crystal & space group & method & volume [Å3/atom] & measured \\
\hline
portlandite (hydrated lime) & - & BEEF-vdW & 12.1 & volume = 11.04 Å³/atom (diffraction) \\
cubic chromium carbide Cr23C6 & Fm-3m & AM05 & 9.8 & volume = 10.41 Å³/atom (diffraction) \\